DFT results

## Zr8CuRuRh2 (space group I4/mmm)
SOGGA11 results
volume: 19.5 Å³ per atom

## hexagonal Sc3Ag2Zn3 (space group P-62m)
r2SCAN+SOC results
volume: 18.9 Å³ per atom

## GeS2 (space group P21/c)
HSE06+D3(BJ) results
volume: 23.2 Å³ per atom
observed: GeS2 (I-42d): volume = 22.88 Å³/atom (diffraction)

## rhombohedral LaF2Cl (space group R-3m)
PBEsol+D3 results
volume: 17.9 Å³ per atom

## orthorhombic CdMgSeTe (space group I212121)
r2SCAN results
volume: 30.9 Å³ per atom

## cubic SrMg2In (space group F-43m)
HISS results
volume: 27.3 Å³ per atom

## orthorhombic Na2AgCl3 (space group Immm), ε_biax = -1% in the (001) plane
PBEsol results
volume: 21.1 Å³ per atom

## rhombohedral SnB2TiO6 (space group R-3)
r2SCAN results
volume: 11.1 Å³ per atom

## trigonal K2PbSnP2 (space group P3m1)
PBEsol results
volume: 29.7 Å³ per atom

## tetragonal TiSb2 (space group P4/nmm)
vdW-DF-cx results
volume: 22.2 Å³ per atom
observed: TiSb2 (I4/mcm): volume = 21.42 Å³/atom (293 K, diffraction)

## cubic ZrRuIrAl (space group F-43m)
rev-vdW-DF2 results
volume: 15.6 Å³ per atom

## chalcopyrite MgSiAs2, ε_biax = -3% in the (001) plane
r2SCAN+D3(BJ) results
volume: 22.5 Å³ per atom

## tetragonal GaAlP2 (space group P-4m2)
TPSS results
volume: 20.7 Å³ per atom

## rhombohedral YOI (space group R-3m)
rVV10 results
volume: 24.0 Å³ per atom

## orthorhombic Ga2PSb (space group Pmc21)
TM results
remark: doubtful: the cell isn't fully relaxed
volume: 23.7 Å³ per atom

## MgGaAlSe2STe (space group P1)
r2SCAN results
volume: 26.5 Å³ per atom

## rhombohedral CaAl2Bi2 (space group R-3m)
LDA results
volume: 28.9 Å³ per atom

## monoclinic Zn5NiO6 (space group C2/m)
HISS results
volume: 9.5 Å³ per atom

## tetragonal BeAg2GeSe4 (space group I-4)
r2SCAN results
volume: 23.0 Å³ per atom

## rhombohedral SnSe2 (space group R-3m)
optB88-vdW results
volume: 27.4 Å³ per atom
observed: SnSe2 (P-3m1): volume = 25.64 Å³/atom (diffraction)

## orthorhombic GeSi5C2 (space group Pmm2)
AM05 results
volume: 14.8 Å³ per atom

## cubic OsSn (space group P213)
PET-MAD-S 1.6 (machine-learned potential) results
volume: 17.2 Å³ per atom

## Rb2AuH5 (space group I4mm)
HISS results
volume: 19.9 Å³ per atom

## trigonal B2NP (space group P3m1), ε_biax = +3% in the (10-10) plane
N12 results
volume: 8.9 Å³ per atom